Computed values

Task: estimate the r²SCAN result for Sc2Ir3Cu6Zn6 (I4/mmm).
Answer: atomic volume 13.6 Å³ per atom

Task: estimate the r²SCAN result for Al2 As4 Mg1 Si1 (Pmn2₁, No. 31).
Answer: atomic volume 23.2 Å³ per atom

Task: estimate the r²SCAN+U+rVV10 result for LiFeW3Cl12 (P312).
Answer: atomic volume 22.6 Å³ per atom

In experiments on CoS (P63/mmc), the volume is 12.66 Å³/atom (diffraction).
Task: estimate the r²SCAN result for CoS (R-3m).
Answer: atomic volume 14.3 Å³ per atom

Task: estimate the r²SCAN result for Lu₂AgRuO₆ (lutetium silver ruthenium oxide) (Pnnm, No. 58).
Answer: atomic volume 13.1 Å³ per atom

Task: estimate the HSE result for Ge1 Li1 N2 (Pna2₁, No. 33).
Answer: atomic volume 11.7 Å³ per atom

In experiments on KYS2 (R-3m), the volume is 25.54 Å³/atom (293 K, diffraction).
Q: What does HSEsol give for KYS₂ (potassium yttrium sulfide) (R3̄m, No. 166)?
A: The atomic volume is 25.1 Å³ per atom.

Experiment gives As1 F6 K1 (R-3) a volume of 14.17 Å³/atom (291 K, diffraction).
Task: estimate the GGA-PBE result for As1 F6 K1 (Fm3̄m, No. 225).
Answer: atomic volume 22.1 Å³ per atom

In experiments on AgInSe2 (I-42d), the volume is 27.27 Å³/atom (diffraction).
Task: estimate the r²SCAN+rVV10 result for AgInSe₂ (silver indium selenide) (R3̄m, No. 166).
Answer: atomic volume 22.2 Å³ per atom

Q: What does r²SCAN give for Lu₂CuO₄ (lutetium copper oxide) (Cmce, No. 64)?
A: The atomic volume is 12.0 Å³ per atom.

Task: estimate the GGA-PBE result for intermetallic YScMgZn (F4̄3m, No. 216).
Answer: atomic volume 22.9 Å³ per atom

Task: estimate the r²SCAN result for Zr₄AlAs (zirconium aluminum arsenide) (I4mm, No. 107).
Answer: atomic volume 20.3 Å³ per atom

Q: What does r²SCAN give for intermetallic LiMg₂Cu₃ (Cmmm, No. 65)?
A: The atomic volume is 14.3 Å³ per atom.

Task: estimate the r²SCAN result for Os₄Be₂Si₃ (osmium beryllium silicide) (I4mm, No. 107).
Answer: atomic volume 11.8 Å³ per atom

Task: estimate the r²SCAN+rVV10 result for Ag1 P2 Rh1 Se6 (P3̄1c, No. 163).
Answer: atomic volume 23.1 Å³ per atom

Task: estimate the r²SCAN+U result for FeAl₂CrO₆ (iron aluminum chromium oxide) (Pc, No. 7).
Answer: atomic volume 9.2 Å³ per atom